First-principles data

## InAl$_5$AsSb$_5$ in No. 156
DFT-HSE06 results
calculated band gap: 0.54 eV

## Ag$_2$ZnSnSeTe$_3$ in No. 8
DFT-PBEsol results
calculated band gap: 0.00 eV

## C$_{24}$H$_{10}$F$_{24}$N$_{10}$Rh$_2$ in No. 2, at 0.5 GPa
rVV10 results
calculated band gap: 2.43 eV

## ordered SnTaS$_{2.5}$Se$_{1.5}$ in No. 156, at 3 GPa
HSE06+D3(BJ) results
calculated band gap: 0.00 eV

## C40 tantalum disilicide, +2% uniaxial strain along [11-20], other dimensions held
mTASK results
calculated band gap: 0.00 eV
lab value: unstrained TaSi2 (P6422): band gap 0 eV (a metal, no gap)

## Na$_2$MgSnS$_4$ in No. 121
BLYP+D3 results
calculated band gap: 1.95 eV

## PbSi$_6$CGe$_6$ in No. 8, +0.5% biaxial strain in the (001) plane
DFT-r2SCAN results
calculated band gap: 0.00 eV

## Co$_2$NiAg$_3$ in No. 156, -1% biaxial strain in the (0001) plane
DFT-r2SCAN results
calculated band gap: 0.00 eV

## RhNiPt2Al4 in Imm2
HSEsol results
calculated band gap: 0.00 eV

## Bi$_2$Te$_3$O$_{10}$ in No. 15, -1.5% biaxial strain in the (001) plane
revTPSS results
calculated band gap: 2.72 eV

## NiPtCu$_6$ in No. 129
DFT-r2SCAN results
calculated band gap: 0.00 eV

## C$_{10}$H$_{10}$Br$_2$O$_2$ in No. 9
MVS results
calculated band gap: 2.03 eV

## TlHBr$_2$ in No. 140
DFT-HSE06 results
calculated band gap: 3.46 eV

## ordered NaBa$_{0.5}$Sr$_{0.5}$BO$_3$ in No. 12, C2/m order with 40% unlike pairs
SCAN+rVV10 results
calculated band gap: 4.35 eV

## ordered InP$_{0.8}$Sb$_{0.2}$ in No. 119
DFT-r2SCAN results
calculated band gap: 0.43 eV

## AlPSSe$_3$ in No. 1
SCAN results
calculated band gap: 1.99 eV

## lithium orthothiostannate (Li$_4$SnS$_4$) in No. 121
DFT-HSE06 results
calculated band gap: 3.91 eV
lab value: Li4SnS4 (orthorhombic, Pnma): band gap 3.54 eV

## Ag$_2$PbSiO$_4$ in No. 82
DFT-PBEsol results
calculated band gap: 1.38 eV

## IrSb$_3$Se$_3$S$_5$ in No. 8
rev-vdW-DF2 results
calculated band gap: 0.00 eV

## Mn$_5$Fe$_6$Si in No. 71
DFT-PBEsol results
calculated band gap: 0.00 eV

## Ti$_2$Cr in No. 139, +1.5% biaxial strain in the (001) plane
DFT-HSE06 results
calculated band gap: 0.00 eV

## titanium nitride bromide (TiNBr) in No. 166, on the lattice of ZrNBr
HSE06+D3(BJ) results
calculated band gap: 1.91 eV

## C$_4$H$_{10}$N$_2$S$_4$ in No. 14, at 2 GPa
HSE06+D3(BJ) results
calculated band gap: 1.11 eV

## Fe$_6$Co$_2$MnNi in No. 107, I4mm order with 71% unlike pairs
DFT-PBEsol results
calculated band gap: 0.00 eV

## lanthanum carbide (LaC$_2$) in No. 225
AM05 results
calculated band gap: 0.00 eV
lab value: LaC2 (I4/mmm): band gap 0 eV (a metal, no gap)

## Zr$_3$Pt$_2$NiGe$_3$ in No. 156, -1% biaxial strain in the (11-20) plane
DSH+SOC results
calculated band gap: 0.83 eV

## WCo$_2$Rh in No. 139, at 5 GPa
LAK results
calculated band gap: 0.00 eV

## Li$_4$UO$_5$ in No. 87
DD-r2SCANH results
calculated band gap: 5.01 eV

## Ge$_2$SiN$_4$ in No. 122
evGW0@PBEsol results
calculated band gap: 4.53 eV

## Cd$_2$NF in No. 141
DFT-HSE06 results
calculated band gap: 0.00 eV
lab value: Cd2NF (alloy, Fm-3m): optical gap 2.48 eV (298 K, UV-vis diffuse reflectance)

## HfPtSe$_4$ in No. 1
HSE06+D3(BJ) results
calculated band gap: 1.00 eV

## C3H6N10O3 in P1, at 8 GPa
rVV10 results
calculated band gap: 0.98 eV